Calculated properties

Q: What does mBJ give for NiCO3 (R-3c) (-0.5% biaxial strain in the (0001) plane)?
A: The calculated E_gap is 5.26 eV.

Task: estimate the DFT (PBEsol) result for NbS2 (niobium disulfide) (#88).
Answer: average volume per atom 19.8 Å^3/atom

Measurements on ZrN (Fm-3m) find a volume of 11.99 Å³/atom (diffraction).
Task: estimate the DFT-LDA result for rock-salt ZrN (Fm-3m).
Answer: average volume per atom 11.6 Å^3/atom

Q: What does DFT-LDA give for Ti3Mn3InBi (#38)?
A: The net spin moment is 0.45 Bohr magnetons per atom.

Task: estimate the HSE06 hybrid DFT result for 2H-SiGe (+2% biaxial strain in the (0001) plane).
Answer: calculated minimum direct energy gap 0.745 eV

Task: estimate the DFT (PBE) result for Y2CoC4 (#72).
Answer: maximum local spin moment 0.320 Bohr magnetons

Q: What does vdW-DF-cx give for MgZn5O6 (#146) (+2% biaxial strain in the (0001) plane, other dimensions held)?
A: The electron band mass is 0.18 m_e.

Task: estimate the PBE+D3(BJ) result for LiBiO2 (P4mm) (+4.5% biaxial strain in the (100) plane, other dimensions held).
Answer: calculated minimum direct energy gap 1.564 eV

Task: estimate the r2SCAN meta-GGA result for TaVO5 (#11).
Answer: electron band mass 2.83 m_e

Experiment gives Cu2FeSnSe4 (I-42m) a formation enthalpy of -254 kJ/mol (298.15 K, calorimetry of direct synthesis from the elements).
Q: What does DFT (PBEsol) give for Cu2FeSnSe4 (I-42m) (remark: not the ground state)?
A: The enthalpy of formation is -0.21 eV per atom.

Task: estimate the DFT (PBEsol) result for Al2Ga2PAs3 (#6).
Answer: average distance from the Al site to its 4 nearest neighbors 2.441 Å

In experiments on unstrained NaNbO3 (Pbcm), the volume is 11.88 Å³/atom (diffraction).
Q: What does DFT (PBE) give for NaNbO3 (R3m) (+1.2% biaxial strain in the (11-20) plane)?
A: The average volume per atom is 13.0 Å^3/atom.